With PBEsol, we obtain for Cd4S3Se in No. 8 (remark: doubtful) a mean clamped-ion dielectric constant of 6.641 and a long-wavelength index of refraction (isotropic average) of 2.577. In the lab, CdSe0.25S0.75 (alloy, P63mc) shows a refractive index of 2.32 (film, transmission).